Simulation summary

## Sr2LaGaO5 (Fmmm)
an estimate of Ce³⁺'s light (r2SCAN+U ΔSCF and a learned potential's force constants) results
predicted Stokes shift ΔS of the Ce³⁺ activator: 0.52 eV
predicted full width at half maximum of each of the two Ce³⁺ emission sub-bands at room temperature: 292 meV

## KYSiS4 (P21)
an estimate of Ce³⁺'s light (PBEsol ΔSCF and a learned potential's force constants) results
predicted Stokes shift ΔS of the Ce³⁺ activator: 0.28 eV
predicted full width at half maximum of each of the two Ce³⁺ emission sub-bands at room temperature: 211 meV